Calculated properties

PET-OMAD-S (machine-learned potential) predicts that a (112̄0) slab of ordered Sn₁.₅Ge₀.₅C (space group P3m1) (t_film = 5.6 Å) has a surface energy of 0.81 J/m².
PET-OMAD-S+D3(BJ) (machine-learned potential) predicts that a (112̄0) slab of InGaAlN₃ (indium gallium aluminum nitride) (space group P3m1) (t_film = 9.8 Å) has a surface energy of 1.98 J/m².
HSE03 gives O2-type CoLiO₂ a theoretical smallest direct gap of 3.952 eV.
PET-OMAD-S (machine-learned potential) gives CdS₂SeZn₂ (space group Imm2) a volume of 21.9 Å³ per atom.
LDA predicts that a 2D sheet of BiSbTe₃ (space group R3m) (3 monolayers) has a hole mass (harmonic mean over directions) of 0.370 m_e.
HSE06@PBE predicts that the (001) surface of NaH (space group Fm-3m) (12.0 Å film) has an ionization potential of 4.90 eV.
LDA predicts that a (100) slab of GaSb (gallium antimonide) (space group I4̄m2) (t_film = 13.6 Å) has a density of states within about 0.2 eV of the Fermi level of 0.443 states/eV per atom.
PBE gives a (001) slab of Al (t_film = 16.1 Å) a work function of 4.27 eV. Experimentally, the (001) surface of Al (Fm-3m) has a work function of 4.41 eV (fcc, (001) face).
r2SCAN gives a (010) slab of orthorhombic BaCl₂ (space group Pnma) (t_film = 4.7 Å) an ionization potential of 8.17 eV.
LDA predicts that a sheet of TiSn2S6 (space group C2/m) (2 layers) has a hole mass (harmonic mean over directions) of 0.321 m_e.
vdW-DF-cx predicts that the point defect B_{N} (next to 6 Nb) in ordered Ta₀.₂₅Nb₀.₇₅N (space group P6̄m2) (substitution level 1/16) (remark: doubtful: it includes the strain energy of another functional's geometry) has a substitution energy of 3.56 eV.
PBE predicts that the point defect Ge_{Si} in alpha-ThSi2-type LaSi₂ (substitution level 1/20) has a lattice constant a of 4.340 Å, a lattice constant c of 13.93 Å, a mean distance from the doped site to its 3 nearest neighbours of 2.492 Å and a change in volume per atom of 0.574 %.
LDA gives a sheet of WSSe (space group R3m) (1 layer) (remark: doubtful) an electron affinity of 3.71 eV.
PET-OMat-S (machine-learned potential) predicts that the Li-Ag compound LiAg₂ (space group P3̄m1) has a volume of 16.9 Å³ per atom.
PBEsol predicts that a (001) slab of CoSi (cobalt silicide) (roughly 9 Å in thickness, outermost Co sites occupied by Ru) has a density of states within about 0.2 eV of the Fermi level of 0.506 states/eV per atom.
PBE0@PBE gives the point defect Hᵢ⁰ in K₂PdC₂ (potassium palladium carbide) (space group P3̄m1) (30 atoms/cell) (remark: doubtful) a theoretical widest gap near the Fermi level of 1.652 eV. In the lab, K2PdC2 (P-3m1) shows an optical gap of 2.55 eV (at the absorption edge's inflection point, at an unstated temperature, by diffuse reflectance, on a powder).
PBEsol predicts that the point defect V_{Pb}⁰ (site 4 of 5) in Pb₅S₄Se₂Sn (space group P1) (36 atoms/cell) has a mean outward shift of the defect site's first shell of neighbours of 0.095 Å and a largest shift of a host atom of 0.171 Å.
HSE06 predicts that a neutral N vacancy (site 2 of 4) in Ge3N4 (space group P31c) (28-atom cell) (remark: doubtful) has a net spin moment of the cell of 0.250 μB and a largest spin moment on one atom of 0.013 μB.
EAM (force field) predicts that a (101̄0) slab of Ag-Cu compound AgCu₂ (space group P3̄m1) (t_film = 7.0 Å) has a surface energy of 1.14 J/m².
HSE06 gives a (001) slab of rock-salt CdS (t_film = 16.2 Å) a theoretical smallest direct gap of 2.482 eV. When bulk CdS (P63mc) is measured, the band gap is 2.42 eV (bulk).
PBE gives the point defect Ba_{La} in α-C₂La (substitution level 1/8) a substitution energy of 1.30 eV.
PBE predicts that Na2LiN3O6 (space group Imm2) has a formation energy of -0.89 eV per atom.
GFN1-xTB (tight binding) gives HfGeSi4N8 (space group P1) a bulk modulus of 174 GPa.
WC predicts that the (101) surface of MnFe (space group P4/mmm) (7.9 Å film) (remark: doubtful) has a work function of 4.86 eV.
HSE06@PBE gives BaTa2O6 (space group Pbam) a theoretical smallest direct gap of 5.310 eV. Measurements on BaTa2O6 (tetragonal, P4/mbm) find a band gap of 3.8 eV.
PBEsol predicts that the point defect Se_{As} in AsGa₃NP (space group P3m1) (substitution level 1/4) has a lattice constant a of 3.707 Å, a lattice constant c of 9.130 Å, a mean distance from the doped site to its 4 nearest neighbours of 2.477 Å and a change in volume per atom of 1.141 %.
r2SCAN gives a (001) slab of orthorhombic F₂Pb (t_film = 11.5 Å) an ionization potential of 6.60 eV.
LDA gives the point defect P_{S} (site 1 of 3) in a sheet of ordered Hf₀.₅Zr₀.₅S₁.₅Se₀.₅ (16.7% P-doped) a height between the outermost atoms of 3.167 Å, a mean distance from the doped site to its 3 nearest neighbours of 2.543 Å and a change in area per atom of -1.905 %.
PBEsol predicts that ordered Sc₀.₂₅Al₀.₇₅N (space group Pm3̄m) has a density of 4.108 g/cm³, a mean distance to the nearest neighbour of 2.095 Å, a lattice constant a of 4.190 Å, a mean distance from Sc to its 6 nearest neighbours of 2.095 Å and a mean distance from Al to its 6 nearest neighbours of 2.095 Å.
PBE gives spinel Co₃S₄ a density of states within about 0.4 eV of the Fermi level of 0.663 states/eV per atom.
PBEsol predicts that a (101̄0) slab of Al₂S₃ (aluminum sulfide) (space group R3̄c) (t_film = 5.2 Å) has a mean distance to the nearest neighbour of 2.196 Å, a distance between the film's outermost nuclei of 5.541 Å and a shortest distance between two atoms of 2.123 Å.
RPBE predicts that a (101̄0) slab of alpha-Zr (t_film = 13.8 Å) has a density of states within about 0.2 eV of the Fermi level of 1.270 states/eV per atom.